compound & symmetry & system & measured & method & calculated band gap [eV] \\
\hline
wurtzite ZnTe & P63mc & -1.2% biaxial strain in the (0001) plane & ZnTe (P63mc): band gap 2.3 eV (nanostructure, micro-photoluminescence of single nanowires at room temperature) & HSE06@PBE & 2.3 \\
cubic Mg2Si & - & +3% [001] uniaxial strain, lateral dimensions fixed & unstrained Mg2Si (cubic, Fm-3m): band gap 0.77 eV & HSE06 & 0.5 \\
tetragonal MgZnO2 & P4/mmm & - & MgZnO2 (alloy, P63mc): band gap 4.5 eV (film) & PBE+D3(BJ) & 1.7 \\
orthorhombic Ag3In & Pmm2 & - & - & LDA & 0.0 \\
tetragonal InGaAl2P4 & I-42m & - & - & HSE06@PBE & 2.3 \\
tetragonal MgZn2Se3 & I-4m2 & - & - & HSE06@PBE & 2.7 \\
rhombohedral AlBNAs & R3m & - & - & HSE06@PBE & 1.0 \\
tetragonal TiWRuIr & P4mm & - & - & PBEsol & 0.0 \\
HfSiC2 & R3m & - & - & PBEsol & 1.2 \\
B3 AlSb & - & at 2 GPa & AlSb (F-43m) at ambient pressure: band gap 1.6 eV (300 K) & GW (G0W0@PBE) & 1.7 \\
hexagonal LaScO3 & P-6m2 & - & LaScO3 (Pnma): band gap 6.0 eV (onset of optical conductivity) & B3LYP & 3.3 \\
Ca2PI & R-3m & -2.4% biaxial strain in the (11-20) plane, other dimensions held & - & HSE06@PBE & 2.2 \\
trigonal WMoBSi & P3m1 & - & - & PBE & 0.0 \\
geikielite (MgTiO3) & - & in the unit cell of MgGeO3 & unstrained MgTiO3 (R-3): band gap 3.7 eV (298 K) & PBEsol & 3.6 \\
wurtzite ZnS & P63mc & -3% biaxial strain in the (11-20) plane & unstrained ZnS (2H, P63mc): band gap 3.91 eV (2 K, gap at Gamma) & LDA & 2.1 \\
zinc-blende GaP & F-43m & - & band gap 2.26 eV (approximate) & B3LYP & 2.9 \\
3C-SiC & F-43m & +1.5% axial strain in the [111] direction & unstrained SiC (3C, F-43m): band gap 2.23 eV (298 K, indirect) & GW (G0W0@PBE) & 2.2 \\
cubic Cs3KI4 & Pm-3m & - & - & PBEsol & 3.8 \\
NbPt & P63/mmc & - & NbPt (phase not stated): band gap 0 eV (a metal, no gap) & r2SCAN & 0.0 \\
half-Heusler HfNiSn & - & at 8 GPa & HfNiSn (half-Heusler, F-43m): band gap 0.22 eV (approximate, undoped) & PBEsol & 0.4 \\
trigonal ScGaN2 & P3m1 & (0001) in-plane biaxial strain of +2% & - & GW (G0W0@PBE) & 2.6 \\
SrGaGeH & P3m1 & - & - & PBE & 0.5 \\
WZ AlAs & - & - & AlAs (F-43m): band gap 2.16 eV & PBE & 1.7 \\
xenotime YPO4 & I41/amd & on the lattice of LuPO4 & unstrained YPO4 (I41/amd): optical gap 8.55 eV (powder, 7 K, exciton peak in VUV luminescence excitation spectrum) & PBEsol & 6.1 \\
hcp Sc & P63/mmc & - & band gap 0 eV (a metal, no gap) & PBE+SOC & 0.0 \\
wurtzite BP & P63mc & at 1.5 GPa & BP (adamantine, F-43m) at ambient pressure: band gap 2.0 eV (300 K) & PBEsol & 0.8 \\
rhombohedral Al2PAs & R3m & - & - & r2SCAN+D4 & 1.6 \\
rock-salt NaF & Fm-3m & - & band gap 11.0 eV & HSE06@PBE & 8.5 \\
rhombohedral AlH3 & R-3c & at 20 GPa & AlH3 (R-3c) at ambient pressure: optical gap 3.72 eV (powder, UV-vis diffuse reflectance absorption edge) & GW (G0W0@PBE) & 4.5 \\
CsCl-type ScRu & - & - & - & LDA & 0.0 \\
trigonal Al3NP2 & P3m1 & (11-20) in-plane biaxial strain of -0.8% & - & HSE06 & 0.9 \\
half-Heusler LuPdSb & - & - & - & HSE03 & 0.3 \\